- orthorhombic NaBH4 (space group No. 63): PET-MAD-S 1.6 (machine-learned potential) volume 9.8 Å³/atom
- trigonal Hg3S2Se (space group No. 156), at 4 GPa: PET-OMAD-S (machine-learned potential) volume 24.8 Å³/atom
- MnP-type NiSi (space group No. 62): DFT (LDA) volume 11.5 Å³/atom; vs lab value: volume 12.09 Å³/atom (diffraction)
- hexagonal Hf3Ta2WN6 (space group No. 174): MACE-MPA-0 (machine-learned potential) volume 11.7 Å³/atom
- alpha-AgAlO2: DFT-PBEsol volume 11.0 Å³/atom; vs lab value: AgAlO2 (P63/mmc): volume 11.09 Å³/atom (diffraction)
- monoclinic RuFeSe4 (space group No. 10): MACE-MPA-0 (machine-learned potential) volume 17.9 Å³/atom
- MgCd2ZnO4 (space group Pm), +0.8% biaxial strain in the (100) plane: DFT-PBEsol volume 13.8 Å³/atom
- Sr2RuSnO6 (space group C2/m), +2% biaxial strain in the (100) plane: DFT-PBE volume 13.5 Å³/atom
- cubic Co3NiSi8 (space group No. 221), +1% uniaxial strain along [110]: DFT-r2SCAN volume 12.6 Å³/atom
- Ni3O4 (space group Fd-3m): DFT (LDA) (remark: not the ground state; doubtful) volume 8.9 Å³/atom
- CuLaTe2 (space group R-3m): SevenNet-0 (machine-learned potential) volume 28.5 Å³/atom
- rock-salt ZnTe (space group Fm-3m): SevenNet-l3i5 (machine-learned potential) volume 24.0 Å³/atom; vs lab value: ZnTe (F-43m): volume 28.22 Å³/atom (diffraction)